Simulation summary

SrCaAl₂O₅ (Cm) by HSE06 => computed energy gap 4.92 eV
AlB₂ (P6/mmm) by MACE-MPA-0 (machine-learned potential) => wavenumber of the lowest-lying optical phonon at the Brillouin zone centre (negative if imaginary) 245.0 cm-1
Cd2SnPbAs2Sb2 (P1) by r²SCAN => formation energy -0.08 eV/atom
NbTe₄ (P4/mcc) by r²SCAN => lattice parameter a 6.599 Å, unit-cell parameter c 6.939 Å, calculated density 6.631 g/cm³, mean nearest-neighbour (NN) spacing 2.900 Å, distance from tellurium to the closest atom in its first coordination shell 2.900 Å, distance from Te to its farthest first-shell neighbor 2.969 Å; vs experiment: a = 6.362, c = 6.837 Å (diffraction)
La₄BiS₇ (P4̄m2), under an applied pressure of 1 GPa by r²SCAN => D(E) averaged from about 0.4 eV below to about 0.4 eV above EF 0.205 states/eV per atom
Fe₇InN₂ (Fm3̄m), -0.75% isotropic strain within the (001) plane by PBEsol+DMFT => largest lasting magnetic moment of any d shell in the paramagnetic regime 2.664 μB, maximum equal-time d-shell moment 2.854 μB
Nb₂Co₂GeSi (Pmc2₁) by PBEsol => D(E) averaged from about 0.4 eV below to about 0.4 eV above EF 0.574 states/eV per atom
Cu₃AgIn₅ (I4̄m2) by BEEF-vdW => D(E) averaged from about 0.2 eV below to about 0.2 eV above EF 0.323 states/eV per atom
Ag2CuAsSe4 (C2) by PET-MAD-S 1.6 (machine-learned potential) => volume 24.4 A^3/atom
ZnPbF₆ (P3̄) by PBEsol => calculated density 6.530 g/cm³, mean nearest-neighbour (NN) spacing 2.038 Å, lattice parameter a 5.406 Å, unit-cell parameter c 11.65 Å, average distance from the Zn site to its 6 nearest neighbors 2.068 Å
NbW3Se5Te3 (P3m1) by HSE06 => D(E) averaged from about 0.4 eV below to about 0.4 eV above EF 0.199 states/eV per atom
Bi₂Sb₂STe₅ (R3m), uniaxially strained by -1% along [112̄0] by HSE06+D3 => unit-cell parameter c 61.29 Å, calculated density 6.960 g/cm³, mean nearest-neighbour (NN) spacing 2.973 Å, distance from bismuth to the closest atom in its first coordination shell 2.754 Å, distance from Bi to its farthest first-shell neighbor 3.203 Å, average Poisson strain 0.342 %
In₃Al₂P₃Sb₂ (Imm2) by PET-OMat-S (machine-learned potential) => formation energy -0.22 eV/atom
Ga₃BN₂Sb₂ (Pm) by r²SCAN => D(E) averaged from about 0.2 eV below to about 0.2 eV above EF 0.204 states/eV per atom
Si₆H₁₆O₄P₂ (P1̄) by GAM (remark: doubtful: it includes the strain energy of another functional's geometry) => formation energy -0.46 eV/atom
NiGe₂F₆ (C2/m) by LDA => net magnetic moment μ 0.22 Bohr magnetons per atom